copper iron selenide (CuFeSe2) [P-42m] by PBE → density 5.54 g cm⁻³, energy above the convex hull of competing phases 32 meV/atom, cohesive energy (E_coh) 3.66 eV atom⁻¹, electronic DOS g(E_F) 0.07 per eV per atom; vs expt.: CuFeSe2 (eskebornite, Pm-3m): density 5.44 g/cm³ (calculated from X-ray cell)
HoTh2As3 [I4/mmm] by r²SCAN → mean atomic volume 26.3 Å3/atom
Cl2La2P [P-3m1] by r2SCAN+rVV10 → E_f -2.34 eV atom⁻¹
MoNi2O5 [I41/amd] by r2SCAN+U → maximum local moment m_max 1.66 μB, saturation magnetisation μ_0M_s 0.00 T, energy of the lowest non-ferromagnetic order relative to the ferromagnetic state -25 meV per magnetic atom
beryllium carbonate (BeCO3) [P4122] by PBE → mean atomic volume 10.5 Å3/atom
BaMoO6Se [P21/c] by r2SCAN+rVV10 → shear modulus of elasticity 31 GPa, Young's modulus E 80 GPa
LiO4TiV [C2/m] by r2SCAN+U → E_f -2.78 eV atom⁻¹
GdIr4Pa [F-43m] by r²SCAN → shear modulus of elasticity 89 GPa, Young's modulus E 236 GPa
GdH3Rh2 [R-3m] by r²SCAN → net spin moment 1.20 μB/atom
Ag5O6Tl2 [P-31m] by r²SCAN → density 8.90 g cm⁻³, energy above the convex hull of competing phases 20 meV/atom, cohesive energy (E_coh) 3.11 eV atom⁻¹, electronic DOS g(E_F) 0.57 per eV per atom
PdPt2Ag [R-3m] by r²SCAN → maximum local moment m_max 0.40 μB, saturation magnetisation μ_0M_s 0.12 T, abs(P(E_F)) 39 %, energy of the lowest non-ferromagnetic order relative to the ferromagnetic state 1 meV per magnetic atom
BGdGeRe4 [Cmmm] by r²SCAN → shear modulus of elasticity 106 GPa, Young's modulus E 277 GPa
As2CoNi [P-3m1] by r²SCAN → shear modulus of elasticity 64 GPa, Young's modulus E 170 GPa
BaCoLa2O5 [I4/mcm] by PBE → density 6.58 g cm⁻³, energy above the convex hull of competing phases 64 meV/atom, cohesive energy (E_coh) 6.07 eV atom⁻¹
CoCrCs2S4 [C2/m] by r2SCAN+rVV10 → maximum local moment m_max 1.88 μB, saturation magnetisation μ_0M_s 0.00 T, energy of the lowest non-ferromagnetic order relative to the ferromagnetic state -147 meV per magnetic atom
CoN2Th [P4/mmm] by r²SCAN → net spin moment 0.00 μB/atom
BCuS3 [P21/c] by r²SCAN → mean atomic volume 17.6 Å3/atom
CoMnRb2S4 [C2] by r²SCAN → net spin moment 0.00 μB/atom
Cl5O6Si2Y3 [C2/m] by r²SCAN → mean atomic volume 19.4 Å3/atom; vs expt.: volume 19.24 Å³/atom (diffraction)
AlRuZr [Cmcm] by r²SCAN → E_f -0.65 eV atom⁻¹
As2Mn2Pb [I4/mmm] by r²SCAN → density 7.18 g cm⁻³, energy above the convex hull of competing phases 94 meV/atom, cohesive energy (E_coh) 3.27 eV atom⁻¹, electronic DOS g(E_F) 0.20 per eV per atom
CuFe3O8Sb2 [R-3m] by r²SCAN → mean atomic volume 12.9 Å3/atom
V2CrP3 [P6322], double counting: fixed, kelvin: 600 by PBEsol+DMFT at 600 K with a fixed double counting → share of the density of states projected onto magnetic ions at the poorer gap edge in dynamical mean-field theory (0 if there is no gap or a wide band sets it) 0.0 %
CuI2O2Rb4 [Ibam] by r2SCAN+rVV10 → net spin moment 0.00 μB/atom
Ba2NiO6Te [R-3m] by r²SCAN → calculated minimum direct energy gap 2.34 eV
wurtzite manganese monoxide [P63mc], element: Mn by PBEsol+U+V (U and V by linear response) → maximum atomic moment m_max within PBEsol+U+V 4.04 μB
As3LiMgSr3 [Pm] by r²SCAN → calculated minimum direct energy gap 1.50 eV
PtIn2 [Fm-3m], no spin by r²SCAN → K_0 108 GPa
Cl2N2TiZr [P21/m] by the Wannier-Mott model (on r2SCAN's masses and permittivity) (remark: by the Wannier-Mott model) → calculated excitonic binding energy entering the optical bandgap 0.15 eV
2,4,6-trichloro-1,3,5-triazine (C3N3Cl3) [C2/c] by r2SCAN+rVV10 → calculated minimum direct energy gap 4.20 eV
Au2STe [Cm] by r2SCAN+D4 → density 9.30 g cm⁻³, electronic DOS g(E_F) 0.043 per eV per atom
Be2PtZr [Cmcm], no spin by r²SCAN → mean atomic volume 13.7 Å3/atom